Calculated properties

r2SCAN meta-GGA predicts that Te_Cl (6-fold site) in Cs2InCl5 [#123] (on 1 of 20 sublattice sites) has a theoretical widest gap near the Fermi level of 1.550 eV and a theoretical gap between filled and empty levels of 0.974 eV. GGA-PBEsol predicts that ordered ZnSe0.5Te0.5 [#160] has a theoretical widest gap near the Fermi level of 0.444 eV and a theoretical gap between filled and empty levels of 0.444 eV. As measured, ZnSe0.5Te0.5 (alloy, F-43m) has a band gap of 2.3 eV. DFT-LDA predicts that InAl3P2As2 [#115] has a theoretical widest gap near the Fermi level of 1.284 eV and a theoretical gap between filled and empty levels of 1.284 eV. HSE06 hybrid DFT predicts that scheelite-type SrMoO4 has a theoretical widest gap near the Fermi level of 5.414 eV and a theoretical gap between filled and empty levels of 5.414 eV. r²SCANh gives Sb_Bi (6-fold site) in SrBi2TiO6 [#146] (on 1 of 6 sublattice sites) a theoretical widest gap near the Fermi level of 3.468 eV and a theoretical gap between filled and empty levels of 3.468 eV. HSE06 hybrid DFT gives K2PbSeTe [#11] a theoretical widest gap near the Fermi level of 1.653 eV and a theoretical gap between filled and empty levels of 1.653 eV. r²SCAN-L gives K2BaThS4 [#10] a theoretical widest gap near the Fermi level of 2.588 eV and a theoretical gap between filled and empty levels of 2.588 eV. GGA-PBEsol predicts that Mg_Cd⁰ in Mg2CdZnTe4 [#160] (32-site supercell) has a theoretical widest gap near the Fermi level of 1.281 eV and a theoretical gap between filled and empty levels of 1.281 eV. DSH gives Fe substituting for Al in monoclinic AlNbO4 [C2/m] (12.5% Fe) a theoretical widest gap near the Fermi level of 4.504 eV, a theoretical gap between filled and empty levels of 4.504 eV, a net spin moment of the cell of 3 μB and a largest spin moment on one atom of 2.953 μB. PBEsol+D3(BJ) gives Cl_N in SiC2N4 [#224] (on 1 of 16 sublattice sites) a theoretical widest gap near the Fermi level of 3.646 eV and a theoretical gap between filled and empty levels of 3.646 eV. r²SCANh predicts that Y3Sc4AlN8 [#3] has a theoretical widest gap near the Fermi level of 1.150 eV and a theoretical gap between filled and empty levels of 1.150 eV. HSE06 hybrid DFT gives a neutral B-on-P antisite (site 2 of 6) in GaAlBP3 [P3m1] (48-atom cell) a theoretical widest gap near the Fermi level of 0.232 eV and a theoretical gap between filled and empty levels of 0.232 eV. HSE06 hybrid DFT gives V_In⁰ (site 1 of 4) in In4Ga3AlAs8 [#6] (32-site supercell) a theoretical widest gap near the Fermi level of 0.416 eV and a theoretical gap between filled and empty levels of 0.000 eV. DSH gives a neutral S vacancy (site 1 of 3) in Zn7S5Se2 [Imm2] (28-atom cell) a theoretical widest gap near the Fermi level of 2.839 eV and a theoretical gap between filled and empty levels of 2.839 eV. HSE06 hybrid DFT predicts that Mg_Tl in Tl2Pd3Se4 [#69] (on 1 of 8 sublattice sites) has a theoretical widest gap near the Fermi level of 0.627 eV and a theoretical gap between filled and empty levels of 0.000 eV. r²SCAN+D3(BJ)-ATM predicts that orthorhombic LaGaO3 [#62] has a theoretical widest gap near the Fermi level of 4.397 eV and a theoretical gap between filled and empty levels of 4.397 eV. In experiments on it, the band gap is 4.4 eV. HSE06 hybrid DFT predicts that V_Hf⁰ in ScHfTaO6 [#102] (36-site supercell) has a theoretical widest gap near the Fermi level of 2.751 eV, a theoretical gap between filled and empty levels of 1.877 eV, a net spin moment of the cell of 2 μB and a largest spin moment on one atom of 1.111 μB. DD-r²SCANH+SOC gives Cd_Zn⁰ in MgCd2ZnO4 [#12] (32-site supercell) a theoretical widest gap near the Fermi level of 2.815 eV and a theoretical gap between filled and empty levels of 2.815 eV. evGW0@PBEsol gives CdC4N2H4Cl2 [#12] a theoretical widest gap near the Fermi level of 5.391 eV and a theoretical gap between filled and empty levels of 5.391 eV. B3LYP predicts that C substituting for O (site 2 of 4) in α-Cu3V2O8 [P-1] (1 in 16) (remark: doubtful) has a theoretical widest gap near the Fermi level of 1.776 eV. Measurements on undoped Cu3V2O8 (P-1) find a band gap of 2.18 eV (powder, diffuse reflectance). r2SCAN meta-GGA predicts that Te substituting for Se in a sheet of HfSe2 (1 in 32) has a theoretical widest gap near the Fermi level of 0.961 eV and a theoretical gap between filled and empty levels of 0.961 eV. Hartree-Fock gives stannite Cu2CdGeSe4 (remark: doubtful) a theoretical widest gap near the Fermi level of 7.402 eV. Measurements on it find an optical gap of 1.2 eV (taken as a direct gap, at 300 K, from a Tauc plot of absorption, on a single crystal). HSE06 hybrid DFT predicts that In7GaGeP7 [#1] (far configuration) has a theoretical widest gap near the Fermi level of 0.631 eV and a theoretical gap between filled and empty levels of 0.000 eV. DD-r²SCANH gives Sr-hardystonite (Sr2ZnSi2O7) a theoretical widest gap near the Fermi level of 7.796 eV and a theoretical gap between filled and empty levels of 7.796 eV. evGW0@r²SCAN gives Zr substituting for Cd in Cu2CdSiS4 [Pmn21] (1 in 4) a theoretical widest gap near the Fermi level of 1.514 eV. Experiment gives undoped Cu2CdSiS4 (orthorhombic, Pmn21) a band gap of 2.45 eV. HSE06 hybrid DFT gives double perovskite Ca2FeOsO6 a theoretical widest gap near the Fermi level of 1.125 eV, a theoretical gap between filled and empty levels of 1.125 eV and a largest spin moment on one atom of 4.130 μB. In experiments on it, the band gap is 1.2 eV. HSE06 hybrid DFT predicts that a neutral Te-on-Hg antisite in KNaHgTe2 [I-4m2] (25-atom cell) has a theoretical widest gap near the Fermi level of 1.474 eV and a theoretical gap between filled and empty levels of 1.474 eV. HSE06 hybrid DFT gives delafossite CuAlO2 [R-3m] a theoretical widest gap near the Fermi level of 3.496 eV and a theoretical gap between filled and empty levels of 3.496 eV. HSE06 hybrid DFT gives Bi_Se in Cd3Se2Te [#44] (on 1 of 10 sublattice sites) a theoretical widest gap near the Fermi level of 0.773 eV and a theoretical gap between filled and empty levels of 0.000 eV. HSE06 hybrid DFT gives P substituting for Se (5-fold site) in RbSnSe2S [P-1] (1 in 12) a theoretical widest gap near the Fermi level of 1.596 eV, a theoretical gap between filled and empty levels of 1.596 eV, a net spin moment of the cell of 1 μB and a largest spin moment on one atom of 0.308 μB. HSE06 hybrid DFT gives V_Se⁰ (site 1 of 2) in ordered PbS0.4Se0.6 [#71] (30-site supercell) a theoretical widest gap near the Fermi level of 0.420 eV and a theoretical gap between filled and empty levels of 0.420 eV. rVV10 gives MgC5P2H16O9Cl2 [#2] (remark: doubtful: the cell isn't fully relaxed) a theoretical widest gap near the Fermi level of 4.483 eV and a theoretical gap between filled and empty levels of 4.483 eV.